Simulation summary

| Formula | Symmetry | System | Theory | Remark | Result | measured |
|---|---|---|---|---|---|---|
| Fe1 Li1 Nb2 O6 | #25 | at 8 GPa | rSCAN | - | net magnetization 0.31 μ_B/atom | - |
| Ag11 Cu1 Sn4 | #38 | +1.6% (001) biaxial strain | PET-OMat-S (machine-learned potential) | - | strain energy 2.126 meV/atom; direction-averaged in-plane stress σip (positive for tension) 1.149 GPa | - |
| Mn1 Te1 | #194 | +4.5% [11-20]/[0001] shear strain | DFT (PBE) | - | average Fermi velocity 3.379 10⁵ m/s; maximum site-projected spin moment 4.216 μ_B | unstrained Mn1 Te1 (NiAs type, P63/mmc): ordered moment 5 μB (for Mn) |
| B1 C1 Os1 | #187 | - | PET-OMat-S (machine-learned potential) | - | cell volume per atom 9.5 Å3/atom | - |
| ZrSi2N4 | Pm | -2% uniaxial strain along [100] | PBE0 | - | calculated Eg^dir 4.186 eV | - |
| Ag1 F4 Sc1 | #166 | - | SevenNet-0 (machine-learned potential) | - | cell volume per atom 13.7 Å3/atom | - |
| Cd1 Se4 Y2 | #187 | at 1.5 GPa | revPBE | - | enthalpy relative to the P3m1 phase -52.35 meV/atom | - |
| Ag1 Bi1 In1 Ni3 | #156 | - | LAK | - | density of states within about 0.2 eV of the Fermi energy 0.449 states/eV per atom | - |
| ZrMo2O8 | - | sheet | DFT (PBE) | - | electron effective mass m* 0.67 mₑ | - |
| Ba1 S2 | #139 | - | DFT (PBEsol) | doubtful | orientationally averaged electronic relative permittivity εr,∞ 5.096; directionally averaged long-wavelength refractive index 2.257 | - |
| orthorhombic Tl2Ba2CuO6 | #64 | - | DFT (PBE) | - | unit-cell parameter a 5.513 Å; b 23.84 Å; c-axis length 5.580 Å; calculated density 7.635 g/cm³; average nearest-neighbour interatomic distance 2.152 Å; distance from thallium to the closest atom in its first coordination shell 2.031 Å | a = 5.465, b = 23.246, c = 5.497 Å (diffraction, on the paper's own axes); Tl2Ba2CuO6 (I4/mmm): density 8.06 g/cm³ |
| ordered MnSe0.25Te0.75 | #99 | - | MS2 | doubtful: it includes the strain energy of another functional's geometry | formation energy -0.39 eV per atom | - |
| Bi1 F3 | #225 | - | HSE06@PBE | - | calculated Eg 5.98 eV | - |
| BaGe6N8 | Imm2 | - | HSE06@PBE | - | calculated Eg 4.22 eV | - |
| Al1 Ga3 In2 P6 | #8 | - | DFT (PBEsol) | - | ⟨d⟩ from the P site to its 4 NNs 2.422 Å | - |
| SnCuO2 | Cm | - | r2SCAN+rVV10 | - | DOS(EF) 0.259 states/eV per atom | - |